DFT results

## rhombohedral CsBiF₆ (space group No. 148), (112̄0) surface, 8.0 Å film
DFT-PBEsol results
theoretical direct gap E_g,dir: 3.444 eV

## wurtzite ZnO (space group No. 186), (101̄0) surface, 11.4 Å film
PW91 results
theoretical direct gap E_g,dir: 1.107 eV
experiment: bulk ZnO (hexagonal, P63mc): band gap 3.3 eV

## zinc-blende CdS (space group No. 216), (110) surface, 6.3 Å film
PBE0@PBE results
theoretical direct gap E_g,dir: 3.332 eV
experiment: bulk CdS (sphalerite, F-43m): band gap 2.4 eV

## α-cristobalite SiO2 (space group P41212)
DFT-PBE results
theoretical direct gap E_g,dir: 5.458 eV
experiment: SiO2 (P42/mnm): optical gap 8.75 eV (single crystal, 290 K, optical absorption threshold)

## orthorhombic SnSiO₄ (space group No. 31), (100) surface, 7.4 Å film
PBE0@PBE results
theoretical direct gap E_g,dir: 2.983 eV

## MgS, (001) film, about 10 Å thick, with Zn for the outermost Mg
DFT (r2SCAN) results
theoretical direct gap E_g,dir: 2.191 eV

## hexagonal Na3Sb (space group P63/mmc), (0001) surface, 14.2 Å film
DFT-PBEsol results
theoretical direct gap E_g,dir: 0.562 eV
experiment: bulk Na3Sb (α, P63/mmc): band gap 1.1 eV

## CuPt-ordered InGaSb₂, (112̄0) surface, 11.4 Å film
LAK results
theoretical direct gap E_g,dir: 0.727 eV
experiment: bulk Ga0.5In0.5Sb (alloy, F-43m): band gap 0.43 eV